Ga2SeS4 (space group I4/m, tetragonal); HSE06 hybrid DFT; calculated bandgap energy 3.07 eV
BaPdZnSb2 (space group P4/nmm, tetragonal); HSE06 hybrid DFT; calculated bandgap energy 0.00 eV
NbVO5 (space group P4/nmm), (100) surface, 16.9 Å film; HSEsol; calculated bandgap energy 3.01 eV
Mn2Ti3O8 (space group C2/m, monoclinic); SOGGA (remark: not the ground state); calculated bandgap energy 0.67 eV
SrPbHf2O6 (space group Cm); HSE06 hybrid DFT; calculated bandgap energy 3.77 eV
(100)-oriented MgCdZn4O6 surface (space group C2/m, monoclinic), 13.0 Å slab; WC; calculated bandgap energy 0.94 eV
FeCo2Ga (space group Fm-3m), (110) surface, 8.0 Å film; PBEsol+DMFT; calculated bandgap energy 0.00 eV; vs lab value: bulk FeCo2Ga (Fm-3m): band gap = 0 eV (metallic, no gap)
Ti3V2C5 (space group C2/m, monoclinic); DFT (PBEsol); calculated bandgap energy 0.00 eV
(100)-oriented In4GaNAs4 surface (space group I-4, tetragonal), 9.1 Å slab; DFT-LDA; calculated bandgap energy 0.83 eV
Mg2Cd2STe3 (space group Cm), (010) surface, 11.1 Å film; HISS; calculated bandgap energy 3.00 eV
(100)-oriented rutile germanium dioxide surface, 8.9 Å slab; r2SCAN meta-GGA; calculated bandgap energy 2.92 eV; vs lab value: bulk GeO2 (rutile, P42/mnm): band gap = 4.68 eV
GdPdSb (space group P6_3mc, hexagonal); HSE06 hybrid DFT; calculated bandgap energy 0.00 eV
(10-10)-oriented Mg3IrGa3Ge2 surface (space group P-62m, hexagonal), 17.7 Å slab; r²SCAN+rVV10; calculated bandgap energy 0.00 eV
Y5Ru4Ni (space group P4/mmm), (110) surface, 4.8 Å film; HSE06 hybrid DFT; calculated bandgap energy 0.00 eV
Cs2PdI2Cl4 (space group I4/mmm, tetragonal); HISS; calculated bandgap energy 2.47 eV
(010)-oriented Ir6Zn5Ge surface (space group Cmmm, orthorhombic), 6.4 Å slab; HSEsol; calculated bandgap energy 0.00 eV
(100)-oriented Hg2Zn3S2Te3 surface (space group Imm2, orthorhombic), 8.4 Å slab; TASK; calculated bandgap energy 1.32 eV
Hf2ZrNbN4 (space group I-4m2), (100) surface, 4.5 Å film; HSE06 hybrid DFT; calculated bandgap energy 0.00 eV
nickel dioxide (NiO2) (space group P6_3mc, hexagonal), atomically thin sheet, thickness of 4 layers; HSEsol; calculated bandgap energy 2.69 eV
Co3Ni2Si5 (space group P4/mmm, tetragonal); HSE06 hybrid DFT; calculated bandgap energy 0.00 eV
Ti4IrRh (space group P4/mmm, tetragonal); MGGAC; calculated bandgap energy 0.00 eV
Nb5Sn (space group Cmmm, orthorhombic); HSE03; calculated bandgap energy 0.00 eV
Sc6MnGa5 (space group Immm, orthorhombic); HISS; calculated bandgap energy 0.00 eV
Fe8Ga (space group Immm, orthorhombic); HISS; calculated bandgap energy 0.00 eV
Ca2ZnNAs (space group P21/m), (010) surface, 7.6 Å film; HSE06 hybrid DFT; calculated bandgap energy 1.68 eV
(11-20)-oriented HfZrBiSb surface (space group P-3m1, trigonal), 6.2 Å slab; HSE12s; calculated bandgap energy 0.00 eV
(010)-oriented InAl2As3 surface (space group Pmn2_1, orthorhombic), 12.4 Å slab; HLE17; calculated bandgap energy 1.83 eV
Ni2CuAl4 (space group Amm2, orthorhombic); DFT (PBEsol); calculated bandgap energy 0.00 eV
CrAl12, (001) film, about 8 Å thick, with Ga for the outermost Al; PBEsol+DMFT; calculated bandgap energy 0.00 eV
(110)-oriented MgPtPdAl surface (space group F-43m, cubic), 4.4 Å slab; DFT (PBEsol); calculated bandgap energy 0.00 eV
(11-20)-oriented GaAl3N2P2 surface (space group P3m1, trigonal), 7.0 Å slab; HISS; calculated bandgap energy 2.79 eV
Ti4FeZn (space group P4/mmm), (110) surface, 4.2 Å film; PBEsol+SOC; calculated bandgap energy 0.00 eV